DFT results

When C24H16HgMn2N4S6Sb2 [#2] is calculated with r2SCAN+rVV10, the volume is 13 Å³ per atom. We ran r2SCAN on Pd2Au8Zn [#12] and found that its volume is 17 Å³ per atom. When VGe2 [I4/mmm] is calculated with r2SCAN, the volume is 14 Å³ per atom. We ran r2SCAN on CoIr6Zn [#12] and found that its volume is 14 Å³ per atom. We ran r2SCAN on TlBe2PuF8 [#148] and found that its volume is 15 Å³ per atom. We ran r2SCAN on Ce5Ir4 [Pnma] and found that its volume is 23 Å³ per atom. Experiment gives it a volume of 23.27 Å³/atom (diffraction). We ran r2SCAN on Sc3Hf3MnSb2 [#189] and found that its volume is 22 Å³ per atom. We ran r2SCAN on Ti5AlSb3 [#193] and found that its volume is 18 Å³ per atom. When Gd3Mg2Au3Al [#38] is calculated with r2SCAN, the volume is 22 Å³ per atom. When Ba2OClF [P3m1] is calculated with r2SCAN+rVV10, the volume is 25 Å³ per atom. When Zr2GeC MAX phase is calculated with r2SCAN, the volume is 17 Å³ per atom. When PdSe6I2 [#2] is calculated with r2SCAN+rVV10, the volume is 29 Å³ per atom. We ran r2SCAN+rVV10 on C6H6IN [#145] and found that its volume is 11 Å³ per atom. When C6H6IN (P32) is measured, the volume is 11.92 Å³/atom (100 K, diffraction). When CaAu2S2 [#141] is calculated with r2SCAN, the volume is 22 Å³ per atom. When K5AmO5 [#12] is calculated with r2SCAN, the volume is 19 Å³ per atom. We ran r2SCAN+rVV10 on Rb3Cu2CdCl9 [P-3m1] and found that its volume is 24 Å³ per atom. When MgCu2Al5 [Immm] is calculated with r2SCAN, the volume is 15 Å³ per atom. We ran r2SCAN on VFePt6 [#123] and found that its volume is 15 Å³ per atom. When ScGaAl [#62] is calculated with r2SCAN, the volume is 18 Å³ per atom. We ran r2SCAN on ScHf2Ga9 [#123] and found that its volume is 17 Å³ per atom. When C13H9NOS [#4] is calculated with r2SCAN+rVV10, the volume is 10 Å³ per atom. When Nb4GeB [#124] is calculated with r2SCAN, the volume is 15 Å³ per atom. We ran r2SCAN+U on RbCrSnO4 [#6] and found that its volume is 16 Å³ per atom. When MnAu5Al2 [Pbam] is calculated with r2SCAN, the volume is 17 Å³ per atom. We ran r2SCAN on LiAc2NbO6 [#14] and found that its volume is 13 Å³ per atom. We ran r2SCAN+rVV10 on KNaTeCl6 [#149] and found that its volume is 30 Å³ per atom. We ran r2SCAN on KCoIrSe3 [#11] and found that its volume is 23 Å³ per atom. We ran r2SCAN on CoPaNpS4 [#2] and found that its volume is 22 Å³ per atom. When Ge2AsTe3 [#71] is calculated with r2SCAN+rVV10, the volume is 26 Å³ per atom. When Y2CuZn3Al4 [#115] is calculated with r2SCAN, the volume is 18 Å³ per atom. We ran r2SCAN on Y3Pt3Al [#63] and found that its volume is 21 Å³ per atom. We ran r2SCAN on Ra2CaOsO6 [Fm-3m] and found that its volume is 15 Å³ per atom.